TaWAl6 (P4/mmm), neutral W-on-Ta antisite, 32-atom cell
functional: DFT-PBEsol
average outward displacement of the defect's nearest neighbors: -0.006 Å

rhombohedral HfNbCN (R3m, rhombohedral), (11-20)-oriented surface, thickness t = 9.6 Å
functional: DFT-r2SCAN
remark: doubtful
density of states within about 0.2 eV of the Fermi energy: 0.266 states/eV per atom

HgTiO2Cl2, nanosheet
functional: DFT (LDA)
computed band gap: 1.86 eV

WMoO6 (P4mm), V substituting for W, 1 in 4
functional: DFT-PBE
lattice parameter along the a axis: 5.296 Å
c lattice constant: 4.128 Å
doped-site bond distance d_avg, averaged over the 5 nearest neighbours: 1.834 Å
volumetric strain based on volume per atom: 0.175 %

triclinic LuScSiGeO7 (P1, triclinic)
functional: DFT-PBEsol
electron band mass: 0.49 m0

tetragonal lanthanum copper oxysulfide (LaCuOS) (P4/nmm, tetragonal), neutral missing La atom (v_{La}), 32 atoms per supercell
functional: DFT-PBEsol
average outward displacement of the defect's nearest neighbors: 0.203 Å
greatest distance moved by any host atom: 0.204 Å

monoclinic Si4GeC2Sn (Cm, monoclinic)
functional: DFT-PBE
lattice parameter along the a axis: 6.269 Å
b lattice parameter: 3.619 Å
c lattice constant: 12.12 Å
volumetric mass density: 3.958 g/cm3
average distance from each atom to its closest neighbor: 2.092 Å
mean interatomic distance between germanium and its 4 nearest neighbouring atoms: 2.245 Å

Ge3Sn (Cm)
functional: DFT-r2SCAN
volumetric mass density: 5.428 g/cm3
average distance from each atom to its closest neighbor: 2.522 Å
lattice parameter along the a axis: 15.50 Å
b lattice parameter: 4.162 Å
c lattice constant: 9.963 Å
conventional unit cell angle β: 106.0 deg

WMoSSe3 (Pmn21), neutral Mo-on-S antisite, 24-atom cell
functional: rVV10
total magnetization of the cell: 2 μ_B
maximum atom-resolved spin moment: 1.371 μ_B

orthorhombic VNbO4 (Imm2, orthorhombic), neutral missing vanadium atom (Va_{V}), 24 atoms per supercell
functional: DFT-PBEsol
average outward displacement of the defect's nearest neighbors: 0.216 Å
greatest distance moved by any host atom: 0.347 Å

orthorhombic PtCuSn2 (Pnnm, orthorhombic), (010)-oriented surface, thickness t = 10.7 Å
functional: DFT-PBE
average distance from each atom to its closest neighbor: 2.677 Å
separation of the film's two opposite outermost atomic planes: 9.282 Å
min. internuclear distance: 2.656 Å

trigonal Te (P3121)
functional: DFT-PBEsol
mean atomic volume: 31.7 Å3/atom
lab value: volume = 34.00 Å³/atom (diffraction)

L11 NiCu (R-3m, rhombohedral), (10-10)-oriented surface, thickness t = 3.5 Å
functional: DFT (LDA)
density of states within about 0.2 eV of the Fermi energy: 1.418 states/eV per atom

tetragonal AlSi2TaO8 (I-4m2, tetragonal), neutral missing Si atom (v_{Si}) (site 2 of 2), 24 atoms per supercell
functional: LAK
total magnetization of the cell: 2 μ_B
maximum atom-resolved spin moment: 0.923 μ_B

trigonal potassium hexafluorogermanate (K2GeF6) (P-3m1, trigonal), (10-10)-oriented surface, thickness t = 9.7 Å
functional: RPBE
computed direct gap E_g,dir: 6.268 eV

orthorhombic Hg5S2Se2Te (Imm2, orthorhombic)
functional: PET-OMat-S (machine-learned potential)
K_0: 42 GPa

rhombohedral Ga4AlP5 (R3m, rhombohedral)
functional: AM05
electron band mass: 0.35 m0

trigonal W2Mo2S5Se3 (P3m1, trigonal), neutral missing S atom (v_{S}) (site 4 of 5), 36-atom supercell, elemental reference states
functional: r2SCAN+D3(BJ)
E_f: 3.66 eV

triclinic Cd3Hg3Se2Te4 (P1, triclinic), Ag on the Hg site (Ag_{Hg}) (site 1 of 3), 1/6 substitution
functional: MACE-MPA-0 (machine-learned potential)
substitution energy: 0.09 eV

monoclinic MgSnO2 (Pm, monoclinic), In on the Mg site (In_{Mg}) (site 2 of 3), 1/6 substitution
functional: r2SCAN+D3(BJ)
substitution energy: 3.55 eV

C1b MnAuSb, Cr on the Mn site (Cr_{Mn}), 1/8 substitution
functional: PET-OMat-S (machine-learned potential)
remark: not the ground state
substitution energy: 0.37 eV

ZrHfS2Se2 (P-3m1), neutral S-on-Se antisite, 24-atom cell, from the pure elements
functional: DFT (LDA)
remark: doubtful: it includes the strain energy of another functional's geometry
E_f: -0.55 eV

E-phase TiNiSi, (100)-oriented surface, thickness t = 6.2 Å
functional: DFT-PBE
surface energy: 2.61 J m-2

Sn3GeS8 (P2/m)
functional: PBE+D3(BJ)
harmonic average of the effective mass of holes over crystal directions: 0.772 m0

trigonal Ti2HfCN2 (P3m1, trigonal), neutral missing N atom (v_{N}) (next to 3 Hf and 3 Ti), +2.4% biaxial (0001) strain, 24-atom supercell, elemental reference states
functional: DFT-PBE
remark: doubtful: it includes the strain energy of another functional's geometry
E_f: 3.13 eV

LiCd (Fd-3m), (311) surface, 7.8 Å film
functional: PBE+D3(BJ)
density of states within about 0.2 eV of the Fermi energy: 0.366 states/eV per atom

Na2S (Pnma), (010) surface, 4.3 Å film
functional: DFT-PBE
average distance from each atom to its closest neighbor: 2.643 Å
separation of the film's two opposite outermost atomic planes: 2.477 Å
min. internuclear distance: 2.643 Å

hexagonal MgCd2Se3 (P6_3mc, hexagonal), (10-10)-oriented surface, thickness t = 3.8 Å
functional: revPBE
remark: doubtful: it includes the strain energy of another functional's geometry
surface energy: 0.24 J m-2

monoclinic SnGeCSi5 (Cm, monoclinic)
functional: DFT-r2SCAN
remark: doubtful: the cell and its end members may not have kept one structure
mixing energy relative to SnGe2Si5 and SnC2Si5 in the Cm structure: 126.4 meV per atom

orthorhombic Cd3SeTe2 (Imm2, orthorhombic), (010)-oriented surface, thickness t = 13.8 Å
functional: HSE06@PBE
electron affinity (EA): 4.08 eV

orthorhombic Ag3Cd (Pnnm, orthorhombic)
functional: optB86b-vdW
density of states within about 0.2 eV of the Fermi energy: 0.270 states/eV per atom

hexagonal LaYCl6 (P-6, hexagonal), neutral interstitial H atom (H_{i}), 24 atoms per supercell
functional: DFT-PBEsol
greatest distance moved by any host atom: 0.088 Å